formula  space group  case  expt.  functional  remark  result
trigonal lithium thiogallate  P3̄m1  (0001) in-plane biaxial strain of +1.5%  unstrained LiGaS2 (orthorhombic Pna21): band gap = 4.15 eV (single crystal, optical absorption)  DFT (PBE)  -  calculated lowest direct bandgap 2.034 eV
trigonal S1 Se3 V1 W1  P3m1  (0001) in-plane biaxial strain of +1%  -  PBE+D3(BJ)  -  magnetization M 0.2 μ_B/atom
orthorhombic Fe1 Li1 Na1 O2  Cmc2₁  -  -  PBE+U  -  V/N 13 Å^3/atom
Cs2NiO2  I4/mmm  -  -  DFT (PBE)  -  calculated energy gap 1.3 eV
orthorhombic Ag1 Li2 Sb1  Cmcm  (001) in-plane biaxial strain of +1.6%  -  DFT (PBE)  -  maximum distance from Sb to its first-shell neighbors 3.129 Å; out-of-plane strain ε_⊥ for the (001) orientation -0.756 %
hexagonal zirconium nitride  P6₃/mmc  -  ZrN (Fm-3m): formation enthalpy = -87 kcal/mol (298 K)  optB88-vdW  doubtful: it includes the strain energy of another functional's geometry  enthalpy of formation -1.9 eV/atom
trigonal Al1 As1 P1 Tl1  P3m1  -  -  PET-OMAD-S (machine-learned potential)  -  wavenumber of the lowest-lying optical phonon at the Brillouin zone centre (negative if imaginary) 49.26 1/cm
Cs2SiBrI5  I4mm  -  -  DFT (r2SCAN)  -  enthalpy of formation -1.2 eV/atom
orthorhombic O5 Ti1 W1  Amm2  (010) in-plane biaxial strain of +1.5%  -  DFT-LDA  -  E_strained − E_unstrained 8.085 meV/atom; average of the two in-plane principal stresses (tension taken as positive) 6.983 GPa
tetragonal perovskite barium titanate  -  (001) in-plane biaxial strain of -1%  -  PW91  -  E_strained − E_unstrained 2.159 meV/atom; average of the two in-plane principal stresses (tension taken as positive) -2.680 GPa
tetragonal N7 Nb4 Ta3  I4mm  -  -  WC  doubtful: it includes the strain energy of another functional's geometry  relative energy taking the I4/mmm atomic ordering with 57% unlike-species pairs as zero 5.069 meV/atom
orthorhombic Nb1 O4 Ti1  Cmmm  -  -  DFT (r2SCAN)  -  V/N 11 Å^3/atom
orthorhombic Cd1 Cl1 Cs1 I2  Pmmm  -  -  DFT (PBE)  doubtful  directionally averaged hole effective mass (harmonic mean) 0.624 m0
tetragonal ordered PbZr₀.₅Ti₀.₅O₃  P4/mmm  at p = 9 GPa  -  r2SCAN+rVV10  -  directionally averaged hole effective mass (harmonic mean) 0.435 m0
trigonal Mo1 Se2 Te2 V1  P3m1  -  -  MACE-MPA-0 (machine-learned potential)  doubtful: it includes the strain energy of another functional's geometry  enthalpy of formation -0.5 eV/atom
hexagonal P2 S3 Y4  P6̄m2  -  -  DFT-LDA  -  calculated lowest direct bandgap 0.259 eV